Computed values

In the lab, AgP2VSe6 (C2) shows a volume of 23.35 Å³/atom (diffraction). PBE+D3(BJ) gives AgP2VSe6 in C2 an atomic volume of 22.5 Å3/atom.